DFT results

compound  symmetry  system  method  computed band gap [eV]  experiment
Mg2GeO4  Cmc21  at 5 GPa  DFT (r2SCAN)  4.50  Mg2GeO4 (spinel, Fd-3m): optical gap 5.1 eV (film, spectroscopic ellipsometry)
Li₂MgGeTe₄  I-4  under biaxial strain of +2% in the (001) plane, other dimensions fixed  DFT (PBEsol)  1.13  -
Ga₂Te₅  Cmc2₁  -  DFT (LDA)  0.68  Ga2Te5 (I4/m): smallest direct gap 1.36 eV (film, optical absorption corrected for scattering)
In₄GaN₂Sb₃  R3m  -  hybrid DFT (HSE06)  0.00  -
PbGe7  P-4m2  -  HSE12  0.00  -
AsP₃  R3  -  hybrid DFT (HSE06)  1.79  -
HfFe₅  F-43m  at p = 2.5 GPa  hybrid DFT (HSE06)  0.00  -
SrMgSe₄  I222  -  mTASK  2.26  -